DFT results

GFN1-xTB (tight binding) predicts that α-Si$_3$N$_4$ has a volume of 11.4 Å³/atom. As measured, it has a volume of 10.49 Å³/atom (diffraction).